Measurements on GaBO3 (R-3c) find a volume of 8.53 Å³/atom (100 K, diffraction).
Q: What does PET-OMAD-S (machine-learned potential) give for calcite-type GaBO3?
A: The volume is 8.6 Å³/atom.

Task: estimate the AM05 result for Pd3Te8 (R-3, #148) (uniaxial strain ε = +2.4% along [0001]).
Answer: calculated energy band gap 0.00 eV

Task: estimate the r2SCAN result for Ti2Mn2VNiAl2 (P-4m2, #115).
Answer: magnetization M 0.89 μB/atom

Task: estimate the BEEF-vdW result for K2NiPbO4 (P2/m, #10).
Answer: largest atomic spin magnetic moment 1.543 μB

Task: estimate the HSE06 result for Na3Mn2AsO6 (C2/m, #12).
Answer: calculated energy band gap 2.61 eV

Q: What does sX-LDA give for CuGa2PS2 (I-4m2, #119) (uniaxial strain ε = +1.5% along [001])?
A: The calculated min. direct gap is 1.548 eV.

Task: estimate the r2SCAN result for In2S3 (R-3c, #167) (uniaxial strain ε = +0.75% along [0001]).
Answer: CBM effective mass 0.10 m_e

Task: estimate the vdW-DF-C09 result for MgScRhPt (F-43m, #216).
Answer: DOS within ~0.2 eV of E_F 0.480 states/eV per atom and average Fermi velocity 4.166 10⁵ m/s

In the lab, GeS2 (phase not stated) shows a band gap of 3.4 eV.
Task: estimate the PBEsol result for tetragonal GeS2 (I-42d, #122).
Answer: calculated energy band gap 2.39 eV

Measurements on unstrained MoB2 (P6/mmm) find a volume of 8.36 Å³/atom (diffraction).
Q: What does r2SCAN give for AlB2-type MoB2 ((11-20) in-plane biaxial strain of -1.5%)?
A: The volume is 8.6 Å³/atom.

Task: estimate the HSE06 result for Cs2CoSeSF (Cm, #8) (uniaxial strain ε = +2% along [11-20]) (remark: doubtful).
Answer: hole conductivity effective mass (directional harmonic mean) 1.160 m_e

Task: estimate the r2SCAN+D3(BJ) result for Pt3Se4Te2 (Cm, #8) (at 3 GPa).
Answer: lattice constant a 11.85 Å, lattice constant b 3.836 Å, lattice parameter c 8.239 Å, theoretical density 10.27 g cm⁻³, mean nearest-neighbor separation 2.551 Å and distance from platinum to the closest atom in its first coordination shell 2.502 Å

Task: estimate the r2SCAN result for La5Bi4As (Immm, #71).
Answer: DOS within ~0.2 eV of E_F 0.081 states/eV per atom

Q: What does N12 give for Ba2HgSbBi (Cmc21) (+1.5% biaxial strain in the (001) plane)?
A: The calculated energy band gap is 0.00 eV.

Q: What does rSCAN give for Li6PO5I (F-43m, #216)?
A: The CBM effective mass is 0.52 m_e.

Q: What does LMBJ give for AlInSi2S6 (P312, #149)?
A: The hole conductivity effective mass (directional harmonic mean) is 2.593 m_e.

Q: What does GAM give for Cu2CdGeSe2Te2 (C2, #5) ((010) in-plane biaxial strain of -1.6%)?
A: The E_strain is 2.643 meV per atom and the average in-plane normal stress (+ tensile, − compressive) is -0.869 GPa.

Task: estimate the PBEsol+SOC result for Ca3SnNb2O9 (P-3m1, #164).
Answer: calculated energy band gap 0.00 eV

Task: estimate the rev-vdW-DF2 result for VSnPt2S8 (P3m1, #156).
Answer: formation energy per atom -0.58 eV atom⁻¹

Task: estimate the HSE06 result for Fr9SbP2 (Immm, #71).
Answer: calculated energy band gap 0.45 eV

Q: What does PBEsol give for La2Fe2O3S2 (I4/mmm, #139)?
A: The volume is 15.5 Å³/atom.

Q: What does AM05 give for HfSi3O8 (C2/m, #12)?
A: The calculated min. direct gap is 3.326 eV.

Q: What does EAM (force field) give for FePd5 (R32) (remark: without LO-TO splitting)?
A: The highest Γ-point phonon frequency is 216 1/cm.

Q: What does LDA give for BaRuO4 (I4_1/amd, #141)?
A: The calculated min. direct gap is 0.523 eV.